Calculated properties

[GGA-PBE] lithium nickel molybdenum oxide (Li4NiMoO6) [C2]: volume = 8.9 Å³/atom
[r2SCAN+U] inverse spinel Ga2MgO4 [P4122], no spin: density = 5.35 g/cm³; vs lab value: Ga2MgO4 (spinel, Fd-3m): density = 5.298 g/cm³ (X-ray density)
[GGA-PBE] 1T-TiLiS2 [P-3m1]: density = 3.10 g/cm³, energy above competing phases = -22 meV/atom, cohesive energy = 4.70 eV/atom, states at Fermi level = 0.55 per eV per atom
[r²SCAN] intermetallic Cs2RhPb4 [I4/mcm]: density = 6.56 g/cm³, states at Fermi level = 0.62 per eV per atom
[HSE06] cubic SnBaO3 [Pm-3m]: calculated least direct gap = 2.95 eV; vs lab value: smallest direct gap = 3.1 eV (cubic perovskite, single crystal, optical transmission)
[r2SCANh] CuCa2O2F2 [I4/mmm]: calculated least direct gap = 2.76 eV, density = 4.10 g/cm³
[GGA-PBE] intermetallic SrMgPd [Pnma]: volume = 25.4 Å³/atom
[r2SCAN+rVV10] RhSiAs [Pmn21]: energy of formation = -0.50 eV/atom
[r2SCAN+rVV10] Tl4NaO2I [P-1]: calculated band gap = 1.58 eV
[HSE06] Mn2VF6 [P-31m]: calculated least direct gap = 3.47 eV, density = 4.00 g/cm³
[r²SCAN] K2TeO3 [P-3]: density = 3.49 g/cm³, energy above competing phases = -104 meV/atom, cohesive energy = 3.72 eV/atom
[GGA-PBE] cesium silver zirconium telluride (Cs2Ag2ZrTe4) [P42/mcm]: energy of formation = -0.81 eV/atom
[r²SCAN] intermetallic RhIrBe2 [I4/mmm]: energy of formation = -0.61 eV/atom
[r²SCAN] intermetallic NpGa6 [I4/mcm]: density = 8.07 g/cm³, energy above competing phases = 22 meV/atom, cohesive energy = 3.31 eV/atom, states at Fermi level = 0.22 per eV per atom
[HSEsol] rubidium lutetium selenide (RbLuSe2) [R-3m]: energy of formation = -1.91 eV/atom
[r²SCAN] Al2BO3F3 [R32]: volume = 9.5 Å³/atom
[r²SCAN] lutetium iridium telluride (Lu7Ir2Te2) [Imm2]: bulk modulus = 76 GPa
[GGA-PBE] HfCaSiO5 [P-1]: volume = 13.0 Å³/atom
[r2SCAN+D4] H4POI [Cm]: volume = 17.1 Å³/atom
[r²SCAN] ReTiSrBaO6 [P4/nmm]: largest atomic moment = 1.12 μB, magnetisation = 0.00 T, size of the spin polarisation at Fermi level = 0.0 %, lead of parallel spins over the best other order = -192 meV per magnetic atom
[r2SCAN+rVV10] lithium zirconium ruthenium sulfide (LiZr2RuS6) [R-3]: calculated band gap = 0.00 eV
[r²SCAN] intermetallic Pd2Sn4Bi3 [R-3m]: density = 9.04 g/cm³, energy above competing phases = 66 meV/atom, cohesive energy = 3.28 eV/atom, states at Fermi level = 0.47 per eV per atom
[r2SCAN+U+rVV10] K3NaFeCl6 [P21/m]: calculated band gap = 3.29 eV
[HSE06 with spin-orbit coupling] lead bismuth selenide (PbBi2Se4) [R-3m]: excess of the least direct gap over the band gap with spin-orbit coupling in HSE06 = 0.00 eV